compound, symmetry, system, lab value, theory, remark, result
Ta6W, "C2/m, no. 12", +1.5% biaxial strain in the (010) plane, -, DFT (r2SCAN), -, lattice parameter a 10.57 Å; unit-cell parameter b 3.213 Å; unit cell dimension c 7.494 Å; ρ 16.73 g/cc; ⟨dNN⟩ 2.810 Å; min. W–1NN distance 2.787 Å
NiTi, "P-3, no. 147", +1% uniaxial strain along [0001], "unstrained NiTi (phase not stated): density 6.5 g/cm³; unstrained NiTi (P-3): a = 7.341, c = 5.27 Å (diffraction)", DFT (r2SCAN), -, lattice parameter a 7.185 Å; unit cell dimension c 5.381 Å; ρ 6.620 g/cc; ⟨dNN⟩ 2.463 Å; min. Ti–1NN distance 2.388 Å; maximum first-shell Ti–neighbour separation r_max 3.213 Å
Mo4Al3, "Fmmm, no. 69", -, -, r²SCAN+SOC, doubtful: it includes the strain energy of another functional's geometry, formation enthalpy -0.13 eV atom⁻¹
BaGa2P2O7, R32, -, -, DFT (r2SCAN), doubtful: the cell's symmetry or starting geometry may have kept it from a lower structure, formation enthalpy -2.18 eV atom⁻¹
U2Ni2In, "P4/mbm, no. 127", +2.4% biaxial strain in the (001) plane, -, DFT (LDA), -, volume per atom 17.8 Å³ per atom
Pb3SeSTe, "C2/c, no. 15", -, -, DFT-PBEsol, -, volume per atom 29.2 Å³ per atom
titanium diselenide, "P6_3mc, no. 186", "+1.6% biaxial strain in the (0001) plane, other dimensions held", "unstrained TiSe2 (1T, normal state (1x1x1), P-3m1): band gap 0.08 eV (300 K, ARPES)", HSE06+D3(BJ), doubtful, calculated bandgap 0.29 eV
Ti4W5, I4/mmm, -, -, vdW-DF-cx, -, calculated bandgap 0.00 eV
V3Pt5, "P4/mmm, no. 123", -, -, optB88-vdW, -, volume per atom 14.7 Å³ per atom
MnAuCu, "I4mm, no. 107", -, -, PET-OMat-S (machine-learned potential), -, stiffness matrix element C44 71.83 GPa; Poisson's ratio (Voigt–Reuss–Hill average) 0.382
Cd2SSe, P4/mmm, -, -, DFT (r2SCAN), -, volume per atom 21.8 Å³ per atom
ordered CdS0.25Te0.75, "R3m, no. 160", -, -, DFT-PBEsol, -, bulk elastic modulus 44 GPa
Cs2CaZn2S4, "C2/m, no. 12", -1% uniaxial strain along [010], -, DFT (r2SCAN), -, volume per atom 26.6 Å³ per atom
ScMnFe2C, "P4/mmm, no. 123", -, -, PBEsol+SOC, -, calculated bandgap 0.00 eV
C16H4F6P2Se2, P-1, at 1.5 GPa, -, HSE06+D3, -, maximum first-shell C–neighbour separation r_max 1.457 Å; ΔV/V0 -9.593 %
BaSrCdLaTe4, "P2/m, no. 10", -, -, DFT-PBEsol, -, formation enthalpy -1.28 eV atom⁻¹
LaCuF6, R-3m, -, -, MS-PBEl, -, conduction-band effective mass 1.17 m_0
CoPd3Ni4, "I4/mmm, no. 139", -, -, PET-OMat-S (machine-learned potential), -, wavenumber of the lowest-lying optical phonon at the Brillouin zone centre (negative if imaginary) 109.2 1/cm
Mn3Pt5, "P2/m, no. 10", -, -, DFT (r2SCAN), doubtful: it includes the strain energy of another functional's geometry, formation enthalpy -0.62 eV atom⁻¹
ordered Y3Ag2Al0.5Ga0.5, "C2/m, no. 12", -, -, BEEF-vdW, -, calculated bandgap 0.00 eV
NaTaF6, P42/mcm, -, -, HSE06+BSE, -, binding energy Eb of the lowest-energy direct exciton 3.896 eV; lowest dipole-allowed exciton energy 5.823 eV; refractive index at λ = 589 nm from the Bethe–Salpeter equation 1.528
WPtS3Te, P3m1, -, -, BEEF-vdW, -, formation enthalpy -0.28 eV atom⁻¹
InYAl2N4, "P3m1, no. 156", -, -, WC, -, calculated minimum direct energy gap 1.312 eV
nickel oxide, "R-3m, no. 166", +0.75% uniaxial strain along [1-100], unstrained NiO (Fm-3m): volume 9.11 Å³/atom (diffraction), DFT (r2SCAN), -, volume per atom 9.0 Å³ per atom